Computed values

Calculations on Bi3ScS6 [R-3] with DFT (PBEsol) yield a calculated largest E_g near the Fermi energy of 1.448 eV and a calculated HOMO-LUMO gap of 1.448 eV.
Experiment gives Ta2O5 (Amm2) a band gap of 4.0 eV (powder, diffuse reflectance). With r2SCANh, we obtain for tantalum(V) oxide (Ta2O5) [Cmmm] a calculated largest E_g near the Fermi energy of 3.502 eV and a calculated HOMO-LUMO gap of 3.502 eV.
With DFT (r2SCAN), we obtain for a neutral Co-on-In antisite (next to 1 Co, 4 Hf, 5 In and 2 Zr) in In5Co2Zr2Hf2 [P2/m] (33-atom supercell) (remark: doubtful: the cells may be in different spin or electronic states, so their differences needn't come from the stated change) a density of electronic states g(E) within roughly 0.4 eV on either side of the Fermi level of 0.519 states/eV per atom.
Calculations on the (100) face of PdCo2Ti2 [P4/mbm] (6.7-Å-thick slab) with hybrid DFT (HSE06) (remark: doubtful: it includes the strain energy of another functional's geometry) yield a surface formation energy of 2.22 J/m².